How well do first-principles methods describe BaCu(SeO3)2 (Pmn21)?

### Volume
| source | value | notes |
|---|---|---|
| DFT (r2SCAN) | 15.82 Å³/atom | calculated |
| r2SCAN+U | 15.84 Å³/atom | calculated |
| measured | 15.73 Å³/atom | diffraction |